| Compound | Space group | Method | Bulk elastic modulus [GPa] | experimental value |
|---|---|---|---|---|
| LiCaAlF<sub>6</sub> (LiCAF) | - | optB86b-vdW | 71 | - |
| K<sub>2</sub>Cd(CN)<sub>4</sub> | Fd-3m, #227 | PBE | 15 | - |
| β-Ga<sub>2</sub>O<sub>3</sub> | - | PET-MAD, Reuss's bound at 300 K, on a structure that the potential relaxed and DFT didn't | 171 | bulk modulus 202 GPa (β) |
| monticellite (CaMgSiO4) | Pnma | PBE0 | 108 | bulk modulus 113 GPa (olivine, single crystal, 300 K, isothermal, K' fixed at 4, natural sample with minor Fe, high-pressure X-ray diffraction) |
| potassium iodide (KI) | Fm-3m, #225 | LAK | 15 | bulk modulus 12.2 GPa |
| NaCaB<sub>5</sub>O<sub>6</sub>(OH)<sub>6</sub>·5H<sub>2</sub>O | P-1, #2 | PBEsol | 43 | - |
| perovskite KMgF<sub>3</sub> | - | optB86b-vdW | 72 | bulk modulus 75.1 GPa (adiabatic) |
| O'3-NaNiO2 | C2/m | B3LYP, Reuss's bound, as under hydrostatic pressure | 114 | bulk modulus 119.6 GPa (monoclinic Jahn-Teller distorted layered, 290 K, high-pressure neutron powder diffraction) |
| Ti3GeC2 | P63/mmc | r2SCAN | 187 | bulk modulus 169 GPa (sound velocities) |
| karrooite (MgTi2O5) | Cmcm | B3LYP | 173 | bulk modulus 158 GPa (karrooite (pseudobrookite type), disordered cations, K' fixed at 4, high-pressure X-ray diffraction) |
| cerium rhodium arsenide (CeRhAs) | Pnma, #62 | RPBE, Reuss's bound, as under hydrostatic pressure | 86 | bulk modulus 70 GPa (250 K, synchrotron powder XRD in a diamond anvil cell to 2.5 GPa) |
| spinel ZnCr<sub>2</sub>S<sub>4</sub> | Fd-3m, #227 | PBE0 | 97 | bulk modulus 96 GPa (300 K, synchrotron powder XRD in a diamond anvil cell with helium) |
| 3C-SiC | - | PBEsol, Reuss's bound at 300 K, on the crystal relaxed again in that | 216 | bulk modulus 225 GPa (zinc blende (3C, beta), quoted earlier experiment) |
| intermetallic Zr<sub>3</sub>Al | Pm-3m, #221 | revTPSS | 107 | - |
| siderite (FeCO<sub>3</sub>) | - | r2SCAN, Reuss's bound, as under hydrostatic pressure | 120 | bulk modulus 123.7 GPa (siderite, isotropic polycrystal average) |
| fcc Pd | - | revPBE+D3 | 203 | bulk modulus 193.1 GPa (fcc, 298 K, derived from single-crystal elastic constants) |